Computed values

| Crystal | Space group | System | Method | Remark | Calculated E_g^dir [eV] | experiment |
|---|---|---|---|---|---|---|
| NaInSe2 | R-3m | +1.2% uniaxial strain along [1-100] | HSE06@PBE | - | 2.019 | - |
| w-BN | P63mc | +1.5% uniaxial strain along [11-20] | HSE06@PBE | - | 9.832 | BN (hexagonal (layered), P63/mmc): smallest direct gap = 6.42 eV (film, 300 K, photocurrent excitation spectroscopy) |
| cadmium chloride | R-3m | -2% uniaxial strain along [11-20] | PBE+D3(BJ) | - | 3.624 | unstrained CdCl2 (R-3m): band gap = 6.4 eV (single crystal, near-normal-incidence reflectance) |
| AlBN2 | P3m1 | -2.4% biaxial strain in the (0001) plane | GW (G₀W₀@PBE) | - | 6.731 | - |
| Li4ZnCd3As4 | P-43m | - | GGA-PBE | doubtful: the gap is so narrow that the bands may be crossed or inverted | 0.030 | - |
| Bi3AsSeSTe4 | - | isolated sheet | PBE0@PBE | - | 2.065 | - |
| ScN | P63mc | on the lattice of GaN | GGA-PBEsol | - | 2.967 | unstrained ScN (rock-salt, Fm-3m): smallest direct gap = 2.1 eV |
| TiSiC2 | P3m1 | on the lattice of NbSiC2 | GGA-PBE | - | 1.329 | - |
| wurtzite aluminum nitride | - | -2% uniaxial strain along [0001] | GW (G₀W₀@LDA) | - | 5.673 | unstrained AlN (hexagonal, P63mc): band gap = 6.0 eV |
| berlinite aluminum phosphate | - | - | revTPSS | - | 5.943 | - |
| ScGe2SbTe5 | P3m1 | -3% biaxial strain in the (0001) plane | HSE | - | 0.623 | - |
| ordered Ge0.25Si0.75 | P-4m2 | +3% biaxial strain in the (100) plane, other dimensions held | GW (G₀W₀@PBEsol) | - | 0.950 | - |
| ordered Ga0.5Al1.5O3 | R3 | +3% uniaxial strain along [0001] | revTPSS | - | 4.729 | Ga0.5Al1.5O3 (alloy, R-3c): band gap = 7.88 eV (film, XPS energy-loss onset) |
| CuPt-type In0.5Ga0.5As | - | - | r²SCAN | doubtful: the gap is so narrow that the bands may be crossed or inverted | 0.104 | In0.5Ga0.5As (alloy, F-43m): band gap = 0.75 eV |
| BST50 | P4/mmm | - | WC | - | 1.983 | BaSrTi2O6 (alloy, Pm-3m): smallest direct gap = 3.96 eV (film, optical transmittance) |
| WSSe | P-3m1 | - | GW (G₀W₀@PBE) | doubtful | 2.172 | WSSe (alloy, P63/mmc): optical gap = 1.77 eV (1 layer, micro-photoluminescence peak) |
| anatase-type zirconia | I41/amd | - | GGA-PBEsol | - | 4.108 | ZrO2 (monoclinic, P21/c): smallest direct gap = 5.3 eV (electron energy loss spectroscopy) |
| In2GaAl3N6 | Cm | - | DFT-LDA | - | 1.549 | - |
| ordered Sn0.75Ge0.25O2 | C2/m | +2% biaxial strain in the (001) plane | HSE06@PBE | - | 2.429 | - |
| ordered Ga0.75Al0.25N | Pm | - | PBE0@PBE | - | 4.129 | Ga0.75Al0.25N (alloy, P63mc): band gap = 3.95 eV (film, 106 nm, 300 K, spectroscopic ellipsometry) |
| ordered Hf0.25Zr0.75O2 | Pm-3m | - | HSE03 | - | 4.773 | - |
| sodium iodide | Fm-3m | - | TPSS | - | 3.903 | band gap = 5.89 eV |
| Ag2VNbO6 | Fm-3m | - | rSCAN | - | 0.590 | - |
| In3Ga2AlN6 | Cm | - | PBE0@PBE | - | 2.405 | - |
| Ba2InSbS5 | Cmc21 | - | HSE06@PBE | - | 2.493 | - |
| Sr2TiPbO6 | P4/mmm | at 1.5 GPa | GGA-PBEsol | - | 0.901 | - |
| ordered Sn0.1Si0.4Ge0.5 | R3m | +2% biaxial strain in the (0001) plane | GFN1-xTB (tight binding) | - | 0.419 | - |
| GaAl2As3 | P3m1 | -2% biaxial strain in the (11-20) plane | GGA-PBE | - | 1.068 | - |
| ordered Ge0.5Sn0.5O2 | P-4m2 | - | HSE06@PBE | - | 2.149 | - |
| zinc-blende cadmium sulfide | F-43m | - | HSE06@PBE | - | 2.034 | band gap = 2.4 eV (sphalerite) |
| ScGa2BP4 | Pm | at 4 GPa | PBE0 | - | 2.385 | - |
| MgCdHgSe3 | P3m1 | -1.6% biaxial strain in the (11-20) plane | HSE06@PBE | - | 1.019 | - |